Computed values

tetragonal Ga2SbSe4 in P4/nnc, No. 126; HSE06+D3; net moment 0.00 μB/atom
tetragonal Mn2Pd5Cu in I4/mmm, No. 139; Meep, on r²SCAN; contrast of the mask's dense lines 94.1 %; mask's difference in best focus between two pitches 13.3 nm
trigonal BaCoO2 in P3121, No. 152; Meep, on r²SCAN with the gap of HSE06; wire-grid extinction ratio at 365 nm 3.6 dB; wire-grid transmittance at 365 nm 87 %
TaNiGe in Pnma, (210) surface, no spin; r2SCAN; work function 4.60 eV
trigonal BiCoTeO6 in P-31c, No. 163; HSE06; calculated band gap 3.26 eV
tetragonal MgHgSn2P4(100) surface in I-4, No. 82; r²SCAN+rVV10; surface energy 0.80 J/m2
Ba3Lu2MoO9 in P-3m1; r2SCAN; net moment 0.00 μB/atom
BeSnAsP in Cc; Boltzmann equation in r²SCAN; share of the lattice thermal conductivity that is tunnelling between modes in r2SCAN at 300 K 0.11 %; ratio of the best direction's lattice thermal conductivity to the worst's at 300 K by the Boltzmann equation in r2SCAN 1.10; lattice thermal conductivity in its worst direction at 300 K by the Boltzmann equation in r2SCAN 26.67 W/(m K); mean width of the phonons, as a share of their frequency, in r2SCAN at 300 K 0.4 %; mean lattice thermal conductivity at 300 K by the Boltzmann equation in r2SCAN 28.07 W/(m K)
Ta5GaSn2 in I4/mcm, (100) surface; r2SCAN; surface energy 2.10 J/m2
eulytite (Bi4Si3O12); r2SCAN; volume 14.4 Å³/atom; vs measured: volume = 14.32 Å³/atom (diffraction)
orthorhombic Y2SiP(101) surface in Cmcm, No. 63; r2SCAN; work function 3.50 eV
Mg2TeSe in R3m; r2SCAN; energy of formation -1.24 eV/atom